First-principles data

When Ru7W6 in R-3m is calculated with LDA (remark: doubtful: it includes the strain energy of another functional's geometry), the enthalpy of formation is 0.18 eV atom⁻¹.

When Na5O4PTe in P4/nmm is calculated with r2SCAN+D4 (remark: without LO-TO splitting), the ω_max(Γ) is 1047 cm^-1.

We ran WC on Co6FeHf2 in C2/m ((010) biaxial strain, ε = +3%) and found that its DOS near E_F (about ±0.2 eV) is 1.353 states/eV per atom, its spin polarisation near the Fermi level is -52.31 % and its largest on-site spin moment is 2.117 μ_B.

We ran LDA on Cd5HgS3Se2Te in Cm (remark: doubtful: the gap is so narrow that the bands may be crossed or inverted) and found that its calculated direct gap E_g,dir is 0.026 eV.

We ran HISS on InFeGaF6 in C2 (remark: doubtful: the k-points may have missed a band edge, or a crossing of bands) and found that its calculated band-gap energy is 4.95 eV.

We ran r2SCANh on paraelectric LiNbO3 in R-3c and found that its calculated band-gap energy is 3.80 eV. Experiment gives LiNbO3 (R3c) an optical gap of 3.81 eV (optical absorption).

We ran PET-OMat-S+D3(BJ) (machine-learned potential) on C17H10FN3O2 in P-1 (at 1.5 GPa) and found that its average volume per atom is 9.0 Å³/atom. When C17H10FN3O2 (P-1) at ambient pressure is measured, the volume is 10.26 Å³/atom (293 K, diffraction).

When PbSSe3Zn3 in Pmm2 (+0.5% uniaxial strain parallel to [010]) is calculated with PBEsol, the average volume per atom is 24.7 Å³/atom.

We ran SevenNet-0 (machine-learned potential) on CGaW2 in R-3m (remark: doubtful: it relaxed to a cell whose proportions differ from the given one's by over 8%) and found that its lowest ω_opt(Γ) (< 0 if imaginary) is 75.27 cm^-1.

We ran LDA on Ga2In2STe5 in Cm (remark: doubtful: it includes the strain energy of another functional's geometry) and found that its enthalpy of formation is -0.29 eV atom⁻¹.

We ran PET-OMat-S (machine-learned potential) on FePdSb in P4/nmm and found that its lowest ω_opt(Γ) (< 0 if imaginary) is 64.29 cm^-1.

We ran r²SCAN on AuIn8Sc2 in P4/mmm and found that its enthalpy of formation is -0.32 eV atom⁻¹.

We ran HLE17 on C2H9N5S7 in P-1 (remark: doubtful) and found that its effective mass of electrons is 3.60 m_0.

When Al8Ni3Rh3Ru2 in P4/mmm ((001) biaxial strain, ε = -0.5%) is calculated with r²SCAN, the DOS near E_F (about ±0.4 eV) is 0.326 states/eV per atom, the strain energy is 0.661 meV/atom and the mean in-plane normal stress in the tension-positive convention is -1.753 GPa.

We ran LDA on CGeSi2 in Cmm2 ([001] axis strained by +3%, remaining dimensions unchanged) and found that its DOS near E_F (about ±0.4 eV) is 0.058 states/eV per atom.

When FeWO4 in P-1 is calculated with r²SCAN, the average volume per atom is 11.0 Å³/atom. Measurements on FeWO4 (P2/c) find a volume of 11.31 Å³/atom (diffraction).

We ran r2SCAN+rVV10 on S4Se2Sn2Ta in C2/m and found that its enthalpy of formation is -0.69 eV atom⁻¹.

When AsBiLa2 in P4/mmm (at 1 gigapascals) is calculated with r2SCAN+rVV10, the DOS near E_F (about ±0.2 eV) is 0.068 states/eV per atom.

We ran optB88-vdW on C4HfSi4Sn in Cm ((001) biaxial strain, ε = -1.5%) and found that its calculated band-gap energy is 0.00 eV.

We ran PBEsol on AuFe4Mo in F-43m (+2% (001) biaxial strain, out-of-plane dimension fixed) (remark: doubtful) and found that its total magnetic moment per atom is 1.10 μB/atom.

When Cl6CsGeSb in P312 is calculated with PBEsol (remark: doubtful: the cell is unstable against strain in DFT), the bulk modulus K is 14 GPa.

When AsMnRu2 in P4/mmm (two-up, one-down spin sequence) is calculated with rVV10 (remark: doubtful), the energy relative to the ferromagnetically initialized state is 57.14 meV per Mn atom.

When NbS6Se4Sn4 in P3m1 (shear strain of +3.6% between the [11-20] and [1-100] directions) is calculated with HSE06+D3(BJ), the DOS near E_F (about ±0.4 eV) is 0.124 states/eV per atom, the strain energy is 4.717 meV/atom and the tangential stress is 1.914 GPa.

We ran SevenNet-l3i5 (machine-learned potential) on Co3IrPt in R3m and found that its isotropic shear modulus μ (Hill approximation) is 90.40 GPa, its Hill Young's modulus E_H is 241.1 GPa, its C11 is 407.2 GPa, its C12 is 193.7 GPa, its C13 is 135.6 GPa and its C33 is 430.2 GPa.